First-principles data

Q: What does r²SCAN give for Hf4CN3 [R-3m]?
A: The formation energy from the elements is -1.72 eV atom⁻¹.

Task: estimate the r²SCAN result for scheelite-type silver(I) perrhenate.
Answer: formation energy from the elements -1.41 eV atom⁻¹
In the lab, it shows a formation enthalpy of -736.4 kJ/mol, or -1.272 eV per atom.